Simulation summary

* δ-TaN (No. 225): PBEsol formation energy -1.09 eV per atom; vs experiment: TaN (phase not stated): formation enthalpy = -252.4 kJ/mol (298 K)
* orthorhombic Pd3Co3Fe2 (No. 69): MACE-MPA-0 (machine-learned potential) shear modulus (Hill average) 83.50 GPa, Young's modulus (Hill average) 215.8 GPa
* trigonal Sc2GaBN4 (No. 156): PBEsol electron effective mass 0.27 electron masses
* trigonal Zn3BeSe4 (No. 156): PBEsol density 5.136 g/cm³, mean distance to the nearest neighbour 2.359 Å, lattice constant a 3.891 Å, lattice constant c 12.85 Å, mean distance from the Se site to its 4 nearest neighbours 2.393 Å
* Na2PbPBr (Cmmm): PET-OMAD-S (machine-learned potential) formation energy -0.45 eV per atom
* hexagonal NbC (No. 194), P = 10 GPa: r2SCAN volume 11.5 Å³ per atom; vs experiment: NbC (Fm-3m) at ambient pressure: volume = 11.16 Å³/atom (diffraction)
* rhombohedral ordered ZnS0.5Se0.5 (No. 160): PBEsol+D3(BJ) energy relative to the P3m1 structure -1.88 meV/atom
* tetragonal BeTeO4 (No. 82), shear strain of +5.4% between the [100] and [001] directions: PBEsol calculated smallest direct gap 2.959 eV
* monoclinic ordered MoS1.25Te0.75 (No. 6): HSE06@PBE calculated band gap 0.67 eV
* La2RuAlO6 (Fm-3m): r2SCAN magnetic moment 0.10 μB per atom
* monoclinic Al2ScInN4 (No. 8): vdW-DF2 formation energy -1.33 eV per atom
* tetragonal TaFeBa2O6 (No. 123), uniaxial strain ∥ [110]: -3%: r2SCAN (remark: not the ground state) volume 13.3 Å³ per atom
* WC-type NbN (No. 187): PBE density of states within about 0.2 eV of the Fermi level 0.114 states/eV per atom, shear modulus (Hill average) 214.3 GPa, Young's modulus (Hill average) 524.0 GPa, elastic constant C11 568.4 GPa, elastic constant C12 205.0 GPa, elastic constant C13 133.0 GPa; vs experiment: NbN (hexagonal epsilon-NbN, P63/mmc): shear modulus = 200.5 GPa (ceramic, 300 K, ultrasonic interferometry); NbN (ε, hexagonal, P63/mmc): Young's modulus = 480 GPa
* tetragonal Sn3CdSe4 (No. 99): r²SCAN+rVV10 (remark: doubtful) density of states within about 0.2 eV of the Fermi level 0.176 states/eV per atom
* cubic TiSr2GeO6 (No. 225): rigid-ion Morse (force field) volume 11.6 Å³ per atom
* trigonal NiPdFe2 (No. 156): PBEsol volume 12.1 Å³ per atom